DFT results

Rb2Hg3Pb2S8 (space group P-1) by HSE06 -> calculated direct gap Eg,dir 2.071 eV
Bi4In2CuAu (space group P3m1), +0.5% equibiaxial strain in (0001) by N12 -> density of states N(E) averaged over approximately EF ± 0.2 eV 0.505 states/eV per atom
Au2Ag4Pd3Mn2 (space group C2/m), non-spin-polarized by SCAN+rVV10 -> density of states N(E) averaged over approximately EF ± 0.4 eV 1.050 states/eV per atom
Ta2SrPb3O9 (space group P-3m1) by MACE-MPA-0 (machine-learned potential) -> volume per atom 16 Å³ per atom
ordered Ge1.5Si1.5C (space group Pmm2) by LDA -> calculated bandgap energy 0.0 eV
B3N2As (space group R32) by GFN1-xTB (tight binding) (remark: doubtful: it relaxed to a cell whose proportions differ from the given one's by over 8%) -> volume per atom 12 Å³ per atom
CoIr9Ru2 (space group P4/mmm), at a pressure of 4.5 GPa by r²SCAN -> density of states N(E) averaged over approximately EF ± 0.4 eV 0.909 states/eV per atom, spin polarization near the Fermi level -2.40 %, maximum local spin moment 1.949 μB
chalcopyrite cadmium tin diphosphide (space group I-42d), +1% equibiaxial strain in (100) by HSE06 -> calculated direct gap Eg,dir 1.179 eV, hole effective mass mh* harmonically averaged over directions 0.179 m_0, strain energy per atom 1.263 meV atom⁻¹, average in-plane stress (σxx + σyy)/2 (tensile > 0) 0.878 GPa [experiment: unstrained CdSnP2 (chalcopyrite, I-42d): band gap 1.17 eV]
Pd2CuGa (space group P4/mmm), +0.8% biaxial strain in the (001) plane by PET-OMat-S (machine-learned potential) (remark: without LO-TO splitting) -> maximum zone-center phonon frequency (no LO-TO splitting) 212 cm⁻¹
Ni10Mn (space group C2/m) by PET-OMat-S (machine-learned potential) -> compression modulus 180 GPa
CB4Cl6O (space group R3m), [11-20], [0001] shear strain component = +4.5% by CAM-B3LYP -> calculated direct gap Eg,dir 8.600 eV
KTlO (space group C2/m), -1.2% uniaxial strain along [010] by evGW@r2SCAN -> calculated direct gap Eg,dir 3.098 eV
Ni6Fe5Si (space group C2/m) by MACE-MPA-0 (machine-learned potential) -> compression modulus 177 GPa
Eu4MgIn3 (space group R-3m) by HSE06 -> volume per atom 33 Å³ per atom
ordered Zn0.5Hg0.5S0.25Te0.75 (space group P3m1) by HSE06 -> calculated bandgap energy 0.3 eV
TaK3SeTe3 (space group R3m) by MVS -> calculated bandgap energy 1.9 eV
Al2InC (space group R-3m) by HISS -> calculated bandgap energy 0.0 eV
PF3 (space group P63), at 2 GPa by HSE06+D3(BJ) -> calculated direct gap Eg,dir 7.522 eV
ZrY4N5 (space group I4/m) by r²SCAN -> elastic tensor component C33 379.1 GPa, elastic tensor component C44 136.6 GPa, Poisson's ratio (Voigt–Reuss–Hill average) 0.200, longitudinal acoustic velocity (polycrystalline average) 7.802 km/s, speed of sound (shear waves, polycrystal) 4.777 km/s, Debye temperature derived from elastic moduli 651.5 K
Sr3V2O8 (strontium orthovanadate) (space group R-3m), +1.5% equibiaxial strain in (0001) by GGA-PBEsol -> calculated direct gap Eg,dir 3.754 eV [experiment: unstrained Sr3V2O8 (R-3m): band gap 3.45 eV (powder, 295 K, UV-visible diffuse reflectance)]
NiPt2CoW2 (space group P4mm), at the lattice parameters of Fe2CoPt2Ni by MACE-MPA-0 (machine-learned potential) -> elastic tensor component C44 225.8 GPa, Poisson's ratio (Voigt–Reuss–Hill average) 0.340, longitudinal acoustic velocity (polycrystalline average) 5.646 km/s, speed of sound (shear waves, polycrystal) 2.780 km/s, Debye temperature derived from elastic moduli 393.3 K
MoTeSe (space group Pmn2_1) by SCAN+rVV10 -> volume per atom 21 Å³ per atom
PdCuGa2 (space group P4/mmm) by SevenNet-l3i5 (machine-learned potential) -> volume per atom 15 Å³ per atom
Ti4Sn3SrO12 (space group Amm2) by MACE-MPA-0+D3(BJ) (machine-learned potential) -> lowest ω_opt(Γ) (< 0 if imaginary) 74.83 cm⁻¹
LiGeBiSe3 (space group P3m1) by GAM (remark: without LO-TO splitting) -> maximum zone-center phonon frequency (no LO-TO splitting) 244 cm⁻¹
HgNi2Co (space group P4/mmm) by GGA-PBEsol -> compression modulus 174 GPa
Sr2Ge3S8 (space group C2/m) by GGA-PBEsol -> me* 0.74 m_0
TiPt3Se6Te2 (space group P3m1) by rev-vdW-DF2 -> magnetization M 0.0 μ_B/atom
BiCu3Se4 (space group I-42m) by GGA-PBEsol -> heat of formation -0.2 eV atom⁻¹
Al2Ir (space group Fm-3m), uniaxial strain ∥ [111]: -1% by HSE06 -> calculated bandgap energy 0.0 eV
AlPt2Mn (space group Cmmm), +1% equibiaxial strain in (010) by GGA-PBEsol (remark: not the ground state) -> magnetization M 1.0 μ_B/atom
Ca2TeF2 (space group P-3m1), -1.5% biaxial strain in the (11-20) plane by HSE06 -> relative change in the (11-20) interplanar spacing 1.603 %